MgCu2-type BaPt2; r2SCAN; bulk modulus 113 GPa
Mg1 O2 Pb1 [No. 99]; SevenNet-0+D3(BJ) (machine-learned potential); bulk modulus 34 GPa
PdAl [R-3m]; PBEsol; bulk modulus 158 GPa
ScInO3 [Cm]; PBEsol; bulk modulus 144 GPa
Ge1 Pd2 Si2 [No. 139]; MACE-MPA-0 (machine-learned potential) (remark: doubtful: it relaxed to a cell whose proportions differ from the given one's by over 8%); bulk modulus 115 GPa
S1 Se1 W1 [No. 164]; rev-vdW-DF2; bulk modulus 55 GPa
Co1 Mn1 O6 Sr2 [No. 123]; PET-OMat-S (machine-learned potential); bulk modulus 122 GPa
Fe2CoMn [R3m]; PET-OMat-S (machine-learned potential); bulk modulus 122 GPa
Al2 Co2 Ni1 [No. 156]; MACE-MPA-0 (machine-learned potential); bulk modulus 134 GPa
Mg1 Mn3 Na2 O8 [No. 166]; PET-OMat-S (machine-learned potential); bulk modulus 111 GPa
monoclinic InSe; LDA; bulk modulus 34 GPa [experiment: bulk modulus = 44 GPa (equation-of-state fit)]
AgNO3 [R3c]; SevenNet-0 (machine-learned potential); bulk modulus 36 GPa [experiment: AgNO3 (Pbca): bulk modulus = 28.8 GPa]
ordered CGe2.5Si2.5 [No. 156]; MACE-MPA-0 (machine-learned potential); bulk modulus 86 GPa
zinc-blende AlP; PBE; bulk modulus 83 GPa [experiment: bulk modulus = 95 GPa]
Nb1 Ni1 O4 [No. 13]; CHGNet 0.3.0 (machine-learned potential); bulk modulus 79 GPa
AlBNSb [P-6m2]; PBE+D3(BJ); bulk modulus 70 GPa